{"compound": "wurtzite MgSe", "space_group": "P63mc", "method": "PBE+D3(BJ)", "G_VRH [GPa]": 14.05, "Hill-averaged Young's modulus [GPa]": 38.53, "C11 [GPa]": 70.92, "C12 [GPa]": 43.82, "C13 [GPa]": 37.64}
{"compound": "rock-salt MgS", "space_group": "Fm-3m, cubic", "method": "GGA-PBEsol", "G_VRH [GPa]": 55.08, "Hill-averaged Young's modulus [GPa]": 134.0, "C11 [GPa]": 154.0, "C12 [GPa]": 40.96, "C44 [GPa]": 54.15}
{"compound": "CoCuAl4O8", "space_group": "F-43m, cubic", "method": "MACE-MPA-0 (machine-learned potential)", "G_VRH [GPa]": 77.04, "Hill-averaged Young's modulus [GPa]": 201.5, "C11 [GPa]": 238.4, "C12 [GPa]": 143.3, "C44 [GPa]": 106.5, "Poisson's ratio from the Hill-averaged bulk and shear moduli": 0.308}
{"compound": "Ba2CaSn3O9", "space_group": "P-3m1, trigonal", "method": "rigid-ion Morse (force field)", "G_VRH [GPa]": 90.28, "Hill-averaged Young's modulus [GPa]": 226.8, "C11 [GPa]": 279.2, "C12 [GPa]": 94.24, "C13 [GPa]": 93.40, "C33 [GPa]": 274.7}
{"compound": "ZrNbAg2", "space_group": "Amm2, orthorhombic", "method": "PET-OMat-S (machine-learned potential)", "G_VRH [GPa]": 35.75, "Hill-averaged Young's modulus [GPa]": 97.50, "Poisson's ratio from the Hill-averaged bulk and shear moduli": 0.364, "longitudinal wave velocity of the polycrystalline aggregate [km s⁻¹]": 4.352, "polycrystalline transverse sound velocity [km s⁻¹]": 2.014, "elastic-constant Debye temperature T_D [K]": 253.8}
{"compound": "CrTaC2", "space_group": "P4/mmm", "method": "MACE-MPA-0 (machine-learned potential)", "G_VRH [GPa]": 152.5, "Hill-averaged Young's modulus [GPa]": 389.3, "C11 [GPa]": 497.8, "C12 [GPa]": 227.2, "C13 [GPa]": 153.3, "C33 [GPa]": 549.4}
{"compound": "Ba4CaO5", "space_group": "I4/mmm, tetragonal", "method": "rigid-ion Morse (force field)", "G_VRH [GPa]": 31.68, "Hill-averaged Young's modulus [GPa]": 81.07, "C11 [GPa]": 99.56, "C12 [GPa]": 61.38, "C13 [GPa]": 19.92, "C33 [GPa]": 150.5}
{"compound": "cubic CsPbBr3", "measured": "C44 2.45 GPa (at 420 K, by inelastic neutron scattering, on a single crystal); CsPbBr3 (Pnma): Young's modulus 15.8 GPa", "method": "PET-OMAD-S (machine-learned potential)", "G_VRH [GPa]": 7.40, "Hill-averaged Young's modulus [GPa]": 19.76, "C11 [GPa]": 50.43, "C12 [GPa]": 4.90, "C44 [GPa]": 2.65, "Poisson's ratio from the Hill-averaged bulk and shear moduli": 0.336}
{"compound": "Sr2Ag2AsBi", "space_group": "P-6m2, hexagonal", "method": "PET-MAD-S 1.6 (machine-learned potential)", "G_VRH [GPa]": 27.12, "Hill-averaged Young's modulus [GPa]": 67.77, "C11 [GPa]": 104.4, "C12 [GPa]": 43.22, "C13 [GPa]": 20.59, "C33 [GPa]": 56.16}
{"compound": "BAlNAs", "space_group": "Pmc2_1, orthorhombic", "system": "using the BAlNP cell parameters", "method": "MACE-MPA-0 (machine-learned potential)", "G_VRH [GPa]": 39.86, "Hill-averaged Young's modulus [GPa]": 109.8, "Poisson's ratio from the Hill-averaged bulk and shear moduli": 0.377, "longitudinal wave velocity of the polycrystalline aggregate [km s⁻¹]": 6.792, "polycrystalline transverse sound velocity [km s⁻¹]": 3.014, "elastic-constant Debye temperature T_D [K]": 442.5}
{"compound": "Mg2Cu2S3Se", "space_group": "P3m1, trigonal", "method": "SevenNet-l3i5 (machine-learned potential)", "G_VRH [GPa]": 15.56, "Hill-averaged Young's modulus [GPa]": 43.01, "C11 [GPa]": 82.95, "C12 [GPa]": 50.38, "C13 [GPa]": 45.50, "C33 [GPa]": 98.17}
{"compound": "MgPb3", "space_group": "Pm-3m, cubic", "method": "PET-OMat-S (machine-learned potential)", "G_VRH [GPa]": 8.73, "Hill-averaged Young's modulus [GPa]": 24.39, "C11 [GPa]": 48.10, "C12 [GPa]": 35.61, "C44 [GPa]": 10.92}